Calculated properties

With r2SCAN+rVV10, we obtain for AgSrSeBr [R-3m] a cell volume per atom of 28.6 Å³/atom.

Calculations on SnPtHo [P-62m] with r2SCAN yield a cell volume per atom of 21.3 Å³/atom. In experiments on SnPtHo (P-62m), the volume is 21.00 Å³/atom (diffraction).

With r2SCAN+rVV10, we obtain for Hg3PI3 [Pm] a cell volume per atom of 33.9 Å³/atom.

With r2SCAN, we obtain for CaAg4Al4 [I4/m] a cell volume per atom of 20.6 Å³/atom.

Calculations on Fe2Ni2Ir5 [C2/m] with r2SCAN yield a cell volume per atom of 13.2 Å³/atom.

Calculations on AuTlH2F8 [P-1] with r2SCAN+rVV10 yield a cell volume per atom of 11.2 Å³/atom.

With r2SCAN+rVV10, we obtain for C15H9ClO2 [P-1] a cell volume per atom of 10.3 Å³/atom.

With r2SCAN, we obtain for VKTeO5 [P21/c] a cell volume per atom of 15.4 Å³/atom. In experiments on it, the volume is 15.41 Å³/atom (293 K, diffraction).

With r2SCAN+rVV10, we obtain for C16H13NO2 [P-1] a cell volume per atom of 9.1 Å³/atom. Experiment gives C16H13NO2 (P-1) a volume of 8.84 Å³/atom (150 K, diffraction).

With r2SCAN, we obtain for Pt6RhMo2 [C2/m] a cell volume per atom of 15.0 Å³/atom.

Calculations on IrNiY2 [Fm-3m] with r2SCAN yield a cell volume per atom of 19.6 Å³/atom.

With r2SCAN+rVV10, we obtain for BiLiNa2I6 [R3] a cell volume per atom of 37.0 Å³/atom.